Simulation summary

Q: What does DFT-PBEsol give for RbTaF6 (Fm-3m)?
A: The E_f is -3.28 eV per atom.

Task: estimate the DFT-r2SCAN result for Si2C3 (C2/m).
Answer: E_f 0.60 eV per atom

Q: What does DFT-r2SCAN give for Pt2Al (Cmc21)?
A: The E_f is -0.72 eV per atom.
When Pt2Al (Pmma) is measured, the formation enthalpy is -264 kJ/mol (quoted from the de Boer 1988 and Pretorius 1991 compilations).

Q: What does OFR2 give for TiNbVBi (I4/mmm, tetragonal)?
A: The E_f is 0.05 eV per atom.

Task: estimate the DFT-PBEsol result for YPtAl (P-62m, hexagonal).
Answer: E_f -1.13 eV per atom

Task: estimate the DFT-r2SCAN result for HfSn2S5Se (Cm) (remark: doubtful: it includes the strain energy of another functional's geometry).
Answer: E_f -0.88 eV per atom

Q: What does DFT-PBEsol give for GaAl3As2PSb (Cm)?
A: The E_f is -0.33 eV per atom.

Task: estimate the DFT (LDA) result for IBrCl2 (P-1, triclinic).
Answer: E_f -0.52 eV per atom

Task: estimate the r²SCAN+SOC result for CuBSe2 (C2/m) (remark: doubtful: it includes the strain energy of another functional's geometry).
Answer: E_f -0.13 eV per atom

Task: estimate the DFT (LDA) result for TiSi (Cmcm).
Answer: E_f -0.85 eV per atom
As measured, TiSi (Pnma) has a formation enthalpy of -159 kJ/mol, or -0.824 eV/atom.

Q: What does DFT-HSE06 give for Heusler AuAgZn2 (remark: doubtful: it includes the strain energy of another functional's geometry)?
A: The E_f is -0.18 eV per atom.

Task: estimate the DFT-r2SCAN result for K3Lu3Se2S4 (C2/m).
Answer: E_f -2.06 eV per atom